MgBeSn2As4 (space group #82) | PBEsol | calculated smallest direct gap: 0.468 eV
rhombohedral Bi2Te3, -3% [11-20] uniaxial strain | RS-DDH | calculated smallest direct gap: 0.680 eV [experiment: unstrained Bi2Te3 (R-3m): smallest direct gap 0.18 eV]
CsLiAuBi (space group #40) | CAM-B3LYP | calculated smallest direct gap: 2.951 eV
CsCu2BiCl6 (space group #148), -2% [0001] uniaxial strain | RS-DDH | calculated smallest direct gap: 4.620 eV
Li3Ag2AuAt6 (space group #157) | r2SCAN | calculated smallest direct gap: 1.225 eV
LiCuHgSiS4 (space group I-4) | HISS | calculated smallest direct gap: 2.803 eV
chalcostibite CuSbS2, +2.4% [100] uniaxial strain | HSE06 | calculated smallest direct gap: 1.691 eV | energy relative to the unstrained cell: 3.247 meV/atom | uniaxial stress, positive in tension: 2.031 GPa [experiment: unstrained CuSbS2 (Pnma): smallest direct gap 1.6 eV (300 K, optical absorption)]
NaCuSe (space group Cmcm), at 4 GPa | HSE06 | calculated smallest direct gap: 3.013 eV
AgCuInGaTe4 (space group I-4) | r2SCAN+rVV10+SOC | calculated smallest direct gap: 0.397 eV
half-Heusler ScPtSb, -1% isotropic strain within the (110) plane | TASK | calculated smallest direct gap: 1.290 eV
CsKWO2F4 (space group #8) | r2SCAN+D3(BJ)-ATM | calculated smallest direct gap: 3.328 eV
antimonselite (Sb2Se3), +1% [001] uniaxial strain | B3PW91 | calculated smallest direct gap: 2.027 eV [experiment: unstrained Sb2Se3 (Pnma): smallest direct gap 1.22 eV]
ordered PbS0.25Se0.5Te0.25 (space group #123), +1% biaxial strain in (001), no Poisson relaxation | r2SCAN | calculated smallest direct gap: 0.466 eV
AlB4N5 (space group I-4), at 8 GPa | LDA (VWN) | calculated smallest direct gap: 4.581 eV
skippenite (Bi2Se2Te), +3.6% shear, axes [1-100] and [11-20] | LDA | calculated smallest direct gap: 0.534 eV [experiment: unstrained Bi2Se2Te (alloy, R-3m): band gap 0.25 eV (ARPES at 10-80 K)]
ordered In0.5Al0.5Sb (space group #160), -0.8% [11-20] uniaxial strain | HSEsol | calculated smallest direct gap: 0.928 eV
Cs2Cd2SPo2 (space group #12), +1% [001] uniaxial strain | HSE06 | calculated smallest direct gap: 1.729 eV | energy relative to the unstrained cell: 0.139 meV/atom | uniaxial stress, positive in tension: 0.135 GPa
MgZn2SeTe2 (space group #44), +4.5% shear, axes [100] and [010] | HSE06 | calculated smallest direct gap: 2.496 eV
ordered Ga0.8Al0.2P0.8As0.2 (space group #44), +1.6% isotropic strain within the (010) plane | HSE06 | calculated smallest direct gap: 2.043 eV
CsAlSeS (space group #40), -0.5% [001] uniaxial strain | r2SCAN50 | calculated smallest direct gap: 6.462 eV | energy relative to the unstrained cell: 0.032 meV/atom | uniaxial stress, positive in tension: -0.058 GPa
ordered CdS0.8Se0.2 (space group #160), P = 8 GPa | r2SCAN | calculated smallest direct gap: 1.401 eV
ordered In0.25Al0.75Sb0.25As0.75 (space group #156), +3% isotropic strain within the (10-10) plane | N12 (remark: doubtful: the gap is so narrow that the bands may be crossed or inverted) | calculated smallest direct gap: 0.050 eV
GeSiO4 (space group I41md), +2% uniaxial strain along [110], other dimensions held | PBE0 | calculated smallest direct gap: 5.780 eV
half-Heusler NbIrGe, +3% [111] uniaxial strain | r2SCAN50 | calculated smallest direct gap: 4.308 eV